Calculated properties

## Ga1 Ru1 Ti1 [P-62m]
MS0 results
V/N: 14.5 Å3/atom

## Ca1 I6 Mg1 Tl2 [Pm]
rVV10 results
V/N: 39.4 Å3/atom

## In1 Zn1 [C2/m]
mBEEF results
V/N: 20.4 Å3/atom

## RuAl2 [Fddd], +1.5% uniaxial strain along [010]
mBEEF results
V/N: 13.7 Å3/atom

## Al2 Se4 Te1 [I4/m], -1% biaxial strain in the (001) plane
PET-MAD-S 1.6 (machine-learned potential) results
V/N: 26.5 Å3/atom

## YAgO2 [P63/mmc], at 16 GPa
r2SCAN results
V/N: 14.7 Å3/atom

## C1 Si1 [P3m1]
WC results
V/N: 10.5 Å3/atom
experiment: C1 Si1 (R3m): volume 10.33 Å³/atom (diffraction)

## L12 Pd3Au [Pm-3m]
MACE-MPA-0 (machine-learned potential) results
V/N: 16.1 Å3/atom

## Al2 Mg3 O6 [R3m]
r2SCAN results
V/N: 10.4 Å3/atom

## LiBeP [P63/mmc]
LDA results
V/N: 11.2 Å3/atom
experiment: LiBeP (P4/nmm): volume 13.15 Å³/atom (diffraction)

## Ba1 Li4 N2 [I4₁/amd]
PBEsol+D3 results
V/N: 14.5 Å3/atom

## Ba2LaTaSe6 [R-3]
r2SCAN results
V/N: 30.9 Å3/atom